At the GW (G0W0@PBE) level, HfZrN2F2 [P-4m2] shows a calculated minimum direct band gap of 4.978 eV.
At the PBE0@PBE level, monoclinic ordered Sn$_{1.5}$Ge$_{1.5}$N$_{4}$ [Pm] shows a calculated minimum direct band gap of 2.766 eV.
According to HSE06, monoclinic Sb$_{2}$O$_{5}$ [P2$_{1}$/c] (biaxial ε$_{∥}$ = -1.6%, (100) plane) has a calculated minimum direct band gap of 2.049 eV.
At the HSE06 level, a 2D sheet of PbO shows a calculated minimum direct band gap of 3.519 eV.
At the LDA level, ScSbSe2Te [R3m] (+2.25% uniaxial strain along [1-100]) shows a calculated minimum direct band gap of 0.561 eV.
According to GW (G0W0@PBE), zincblende CdSe [F-43m] (biaxial ε$_{∥}$ = -1.5%, (111) plane) has a calculated minimum direct band gap of 1.254 eV. When unstrained CdSe (zincblende, F-43m) is measured, the band gap is 1.7 eV (300 K).
According to HSE06, trigonal ordered Sn$_{0.5}$Ge$_{0.25}$Si$_{0.25}$ [P3m1] has a calculated minimum direct band gap of 0.309 eV.
According to HSE06, B4N3P [Pmm2] has a calculated minimum direct band gap of 2.214 eV.
At the PBE+D3 level, tetragonal Ca$_{2}$PbSnF$_{8}$ [P4mm] shows a calculated minimum direct band gap of 3.337 eV.
At the HSE06@PBE level, monoclinic LaY$_{5}$Ta$_{2}$O$_{14}$ [C2/m] shows a calculated minimum direct band gap of 5.418 eV.
At the PBE+D3 level, monoclinic In$_{5}$Ga$_{3}$Se$_{5}$S$_{3}$ [Pm] (biaxial ε$_{∥}$ = +1%, (001) plane) shows a calculated minimum direct band gap of 0.280 eV.
At the LDA (VWN) level, hexagonal ordered Mo$_{0.5}$W$_{0.5}$S$_{2}$ [P-6m2] shows a calculated minimum direct band gap of 1.511 eV. As measured, Mo0.5W0.5S2 (alloy, P63/mmc) has a smallest direct gap of 1.85 eV (photoluminescence).